| compound | space group | case | theory | cell volume per atom [Å³/atom] | experiment |
|---|---|---|---|---|---|
| ordered ZnS0.5Se0.5 | R3m | - | GGA-PBEsol | 20.7 | - |
| cubic perovskite CsPbF3 | - | under biaxial strain of +0.75% in the (001) plane | GGA-PBE | 23.8 | unstrained CsPbF3 (Pm-3m): volume 21.77 Å³/atom (diffraction) |